According to DFT-LDA, monoclinic BePbPSb (Cc) (remark: doubtful: it includes the strain energy of another functional's geometry) has an energy of formation of 0.08 eV per atom. According to DFT (PBEsol), monoclinic Ga2Al6N4Sb3As (Cm) (uniaxial strain ε = +1.5% along [010]) has a volume of 18.2 Å³ per atom. According to DFT-LDA, Al4N2AsSb (P-4m2) has a density of states within about 0.2 eV of the Fermi level of 0.240 states/eV per atom. In the lab, unstrained GaP (zincblende, F-43m) shows a hole mass of 0.5 m_e (300 K). According to DFT (PBEsol), 2H-GaP ([1-100]–[11-20] shear strain: +3.38%) has a hole mass (harmonic mean over directions) of 0.259 m_e, an energy relative to the unstrained cell of 3.832 meV/atom and a shear stress of 1.805 GPa. According to PET-OMat-S (machine-learned potential), RuNiAl (P3m1) has a lowest optical phonon at the zone centre (negative if imaginary) of 70.02 cm⁻¹. According to optB88-vdW, Mg3Pt2Ga4 (C2/m) has a density of states within about 0.2 eV of the Fermi level of 0.270 states/eV per atom. According to DFT (PBEsol), monoclinic ordered In0.25Ga0.5Al0.25As (Pm) (uniaxial strain ε = -1.5% along [100]) (remark: doubtful: the gap is so narrow that the bands may be inverted) has a hole mass (harmonic mean over directions) of 0.076 m_e. According to WC, tetragonal LiHg2GaSe4 (I-4) has a hole mass (harmonic mean over directions) of 0.234 m_e, a shear modulus (Hill average) of 13.41 GPa, a Young's modulus (Hill average) of 36.64 GPa, an elastic constant C11 of 55.86 GPa and an elastic constant C12 of 41.73 GPa. According to r²SCAN+D3(BJ)+SOC, hexagonal BaRh2Sn (P6_3/mmc) has a density of states within about 0.2 eV of the Fermi level of 0.635 states/eV per atom and an energy relative to the R-3m structure of 3.37 meV/atom. At the PET-OMAD-S (machine-learned potential) level, rhombohedral AgIn2F7 (R-3m) shows a volume of 13.3 Å³ per atom. At the N12-SX level, InAl3S4 (P63mc) shows a computed band gap of 2.25 eV. According to DFT-LDA, trigonal InGa3N3Sb (P3m1) has a density of states within about 0.2 eV of the Fermi level of 0.174 states/eV per atom. According to PET-OMat-S (machine-learned potential), tetragonal ordered ScHf0.5Zr0.5Rh6 (I4/mmm) has a volume of 15.2 Å³ per atom. At the N12-SX level, orthorhombic BiInS3 (Cmc2_1) shows an onset of strong absorption (10 per μm) of 3.179 eV, a reflectance at 589 nm of 25.29 %, a refractive index at 589 nm of 3.023, an extinction coefficient at 589 nm of 0.000, a refractive index at 193 nm of 1.600 and an extinction coefficient at 193 nm of 2.084. At the r²SCAN+rVV10 level, triclinic Co2NiIr2Al5 (P-1) (remark: doubtful: it includes the strain energy of another functional's geometry) shows an energy of formation of -0.74 eV per atom. At the vdW-DF-cx level, tetragonal ScTiNi2 (P4/mmm) shows a computed band gap of 0.00 eV. At the DFT (r2SCAN) level, triclinic Sn2BiSbTe5 (P1) (67% unlike-species pairs, P1 ordering) shows an energy of formation of -0.19 eV per atom. According to hybrid DFT (HSE06), tetragonal Al4SnSb2Se (I-42m) (at the lattice parameters of Ga4SnSb2Se) has a computed smallest direct gap of 1.573 eV and a hole mass (harmonic mean over directions) of 0.299 m_e. According to SevenNet-0 (machine-learned potential), Ge2TiSnO6 (Fm-3m) has a lowest optical phonon at the zone centre (negative if imaginary) of -285.0 cm⁻¹. According to DFT (r2SCAN), tetragonal Ti3MoRu2 (P4/mmm) has a density of states within about 0.2 eV of the Fermi level of 0.632 states/eV per atom, a shear modulus (Hill average) of 87.95 GPa, a Young's modulus (Hill average) of 231.8 GPa, an elastic constant C11 of 356.9 GPa, an elastic constant C12 of 153.3 GPa and an elastic constant C13 of 129.6 GPa. At the PET-OMat-S (machine-learned potential) level, trigonal PtAuAs2 (P-3m1) shows an elastic constant C11 of 104.2 GPa, an elastic constant C12 of 70.25 GPa, an elastic constant C13 of 90.61 GPa, an elastic constant C33 of 199.7 GPa and an elastic constant C44 of -3.96 GPa. According to DFT (PBEsol), tetragonal Fe3Pt2Pd (P4/mmm) (up-up-down magnetic order) has a density of states within about 0.4 eV of the Fermi level of 1.271 states/eV per atom, a spin polarisation near the Fermi level of -9.34 %, a largest spin moment on one atom of 2.804 μB and an energy relative to the parallel start of 156.5 meV per Fe atom. According to DFT (PBEsol), cubic Cs2KInF6 (Fm-3m) (at the lattice parameters of Cs2KNiF6) has a Poisson's ratio (Hill average) of 0.340, a longitudinal speed of sound in a polycrystal of 4.386 km/s, a transverse speed of sound in a polycrystal of 2.162 km/s and an elastic Debye temperature of 278.8 K. Experimentally, N2 (Pa-3) has an optical gap of 8.5 eV (film, 6 K, VUV absorption). According to r²SCAN50, γ-nitrogen (N) has a computed smallest direct gap of 13.39 eV.